Computed values

rhombohedral Ba2BiTaO6, -1% biaxial strain in the (0001) plane / r²SCAN+rVV10 / computed smallest direct gap: 2.885 eV; vs experiment: Ba2BiTaO6 (R-3): band gap 3.2 eV (film, 40 nm, optical absorption)